- CuAuTe (Cmcm): PET-OMat-S (machine-learned potential) (remark: without LO-TO splitting) highest-frequency Γ mode without LO–TO splitting 245 cm⁻¹
- layered LiMoO2 (R-3m): DFT-PBEsol a-axis lattice constant 2.755 Å, c lattice constant 16.03 Å, ρ 6.377 g cm⁻³, average distance from each atom to its closest neighbor 2.062 Å [expt.: a = 2.866, c = 15.474 Å (neutron powder diffraction)]
- AgAsF4 (Cmmm): PET-MAD-S 1.6 (machine-learned potential) (remark: without LO-TO splitting) highest-frequency Γ mode without LO–TO splitting 465 cm⁻¹
- Pt3Cd3Sn2 (Pm): PET-OMAD-S (machine-learned potential) V/N 19.0 Å^3/atom
- ordered Mg0.5Zn0.5Se (R-3m), under uniaxial strain of +1% in the [0001] direction: DFT-PBEsol (remark: doubtful: the gap is so narrow that the bands may be inverted) electron effective mass m* 0.21 mₑ
- ordered Ge0.75Si0.25 (Pmn2_1), under uniaxial strain of +0.75% in the [001] direction: DFT (LDA) V/N 21.3 Å^3/atom
- CuGaCr2Se6 (R3), +1% axial strain along [0001] at fixed cross-section: MACE-MPA-0 (machine-learned potential) elastic strain energy 1.784 meV atom⁻¹, uniaxial stress σ (positive in tension) -0.749 GPa
- Pb2SnTiO6 (R3m), biaxially strained by -1% in the (0001) plane: DFT-PBE strain along the (0001) plane normal 0.637 %
- In6TeSSe4, sheet, +3.2% uniaxial strain in its plane, at right angles to a shortest lattice vector, other dimensions held: PBE+rVV10L (remark: doubtful) electron affinity 4.55 eV
- Cd3Ga (R-3m): DFT-PBEsol V/N 20.4 Å^3/atom
- Mn4P (Pm-3m): DFT-PBE (remark: not the ground state) calculated E_gap 0.00 eV
- Rh3Co7 (P3m1), biaxially strained by -2% in the (0001) plane: DFT-PBEsol (remark: doubtful) elastic strain energy 17.11 meV atom⁻¹
- Mn4FeNiB4 (C2/m): DFT-PBEsol (remark: doubtful) magnetic moment per atom 0.77 μB/atom
- ordered Sn0.75Ge0.25O (P2_1), biaxially strained by -2% in the (010) plane: DFT-r2SCAN electron effective mass m* 0.34 mₑ
- Cd6SSe2Te3 (P3m1): LAK calculated E_gap 0.58 eV
- thortveitite-type yttrium pyrosilicate, biaxially strained by -1% in the (100) plane: SevenNet-l3i5 (machine-learned potential) elastic strain energy 1.612 meV atom⁻¹, average of the two in-plane principal stresses (tension taken as positive) -1.921 GPa
- niobium phosphide (P6_3/mmc): DFT-PBEsol ρ 6.534 g cm⁻³, average distance from each atom to its closest neighbor 2.515 Å, a-axis lattice constant 3.401 Å, c lattice constant 6.286 Å, average distance from the P site to its 6 nearest neighbors 2.515 Å [expt.: NbP (tetragonal, I41md): density = 6.5 g/cm³ (298 K)]
- Ga3ScO6 (Cm): DFT-PBE ρ 5.011 g cm⁻³, average distance from each atom to its closest neighbor 1.900 Å, a-axis lattice constant 12.73 Å, cell length b 3.145 Å, c lattice constant 5.953 Å, angle between the a and c axes of the conventional cell 103.2 deg
- Pt2Ni2SiGe3 (Pm), +1% uniaxial strain along [001]: RPBE calculated E_gap 0.00 eV
- Ge3C (P3m1): GFN1-xTB (tight binding) elastic Debye temperature θ_D 313.2 K
- SnSi5C6 (Cm): TPSS calculated E_gap 1.88 eV
- Sr3NbTi2O9 (P4/mmm): DFT-PBE V/N 12.7 Å^3/atom
- orthorhombic dicobalt silicide, spin-unpolarized: DFT-PBE a-axis lattice constant 4.869 Å, cell length b 3.701 Å, c lattice constant 7.053 Å, ρ 7.625 g cm⁻³, average distance from each atom to its closest neighbor 2.304 Å [expt.: Co2Si (Pnma): a = 4.918, b = 3.738, c = 7.109 Å (diffraction, on the paper's own axes), density = 7.46 g/cm³ (X-ray)]
- CoNiSi4 (C2/m), under uniaxial strain of -1.2% in the [100] direction: DFT-PBEsol a-axis lattice constant 12.36 Å, cell length b 3.774 Å, c lattice constant 6.563 Å, ρ 5.062 g cm⁻³, average distance from each atom to its closest neighbor 2.286 Å, shortest Ni–neighbor distance in the first coordination shell 2.296 Å
- Ag2Cl (P-3m1): PBE+D3+SOC V/N 19.3 Å^3/atom
- WSSe, 2D sheet: DFT-PBEsol (remark: doubtful) IP 5.83 eV
- Hf2Ti2VN5 (I4/mmm): DFT-PBE near-Fermi-level density of states (DOS, window half-width ≈ 0.2 eV) 0.510 states/eV per atom
- Sr3HfMn2O9 (P4mm): DFT-r2SCAN a-axis lattice constant 3.950 Å, c lattice constant 11.59 Å, ρ 6.384 g cm⁻³, average distance from each atom to its closest neighbor 2.079 Å, shortest Sr–neighbor distance in the first coordination shell 2.684 Å, longest Sr–X distance (X = first-shell neighbor) 2.886 Å
- SrCu2O2 (I4_1/amd), +2% (110) biaxial strain, out-of-plane dimension fixed: PBE+D4 calculated smallest direct gap 1.596 eV [expt.: unstrained SrCu2O2 (I41/amd): band gap = 3.3 eV (298 K)]
- RuNi3Si8 (Cmmm): PET-OMat-S (machine-learned potential) V/N 13.8 Å^3/atom
- CuO2 (Fd-3m), at 4 GPa: DFT-PBE a-axis lattice constant 8.122 Å, ρ 4.738 g cm⁻³, average distance from each atom to its closest neighbor 1.930 Å, shortest Cu–neighbor distance in the first coordination shell 1.930 Å, longest Cu–X distance (X = first-shell neighbor) 1.930 Å, volume change -5.497 %
- TaCo3 (Pm-3m), in the unit cell of TaRu3: DFT (LDA) near-Fermi-level density of states (DOS, window half-width ≈ 0.2 eV) 1.172 states/eV per atom, average Fermi velocity 1.935 10⁵ m/s, spin polarization near the Fermi level -59.78 %, highest spin magnetic moment among all atomic sites 0.676 μB